According to HSE06, CoTiRhSe₄ [Cm] has a magnetic moment per atom of 0.29 μB per atom. At the PBEsol level, VBiO₃ [Pm-3m] (remark: not the ground state) shows a magnetic moment per atom of 0.32 μB per atom. At the optPBE-vdW level, Mn₂Co₃Ni₅ [P4/mmm] shows a magnetic moment per atom of 1.10 μB per atom. According to WC, Co₄Al₃Ge [Pmmm] (-3% [001] uniaxial strain) has a magnetic moment per atom of 0.00 μB per atom. At the PBEsol level, CoPtFe5 [R3m] shows a magnetic moment per atom of 2.14 μB per atom. According to HSE06, HfFeCd₄ [F-43m] (remark: not the ground state) has a magnetic moment per atom of 0.25 μB per atom. According to LDA+U, gadolinium pyrosilicate [C2/m] has a magnetic moment per atom of 1.27 μB per atom. According to PBEsol+SOC, Fe₂MnPd [Fm-3m] has a magnetic moment per atom of 2.34 μB per atom. According to PBEsol+U, Na2UO3 [C2/m] has a magnetic moment per atom of 0.33 μB per atom. At the HSE12s level, CaLaIrCo [Amm2] shows a magnetic moment per atom of 0.45 μB per atom. Experiment gives Ni0.75Pd0.25 (alloy, Fm-3m) a saturation moment per atom of 0.59 μB. According to r²SCAN, PdNi₃ [C2/m] (ferromagnetic order) has a magnetic moment per atom of 0.65 μB per atom. At the HSE12s level, CoCu₅ [P2/m] shows a magnetic moment per atom of 0.33 μB per atom. According to r²SCAN, Ca₆Fe₂O [Fm-3m] (remark: doubtful: the run may have ended in a false, metastable or unconverged electronic or spin state) has a magnetic moment per atom of 0.49 μB per atom. According to PBEsol, HfCr4Zn3 [P4/mmm] (on the lattice of HfCr4Al3) has a magnetic moment per atom of 1.41 μB per atom. At the HSE06 level, cubic perovskite barium nickelate (constrained to the SrNiO₃ lattice) (remark: doubtful) shows a magnetic moment per atom of 0.00 μB per atom. At the HSE06 level, CoPtCu₅ [R3m] shows a magnetic moment per atom of 0.31 μB per atom.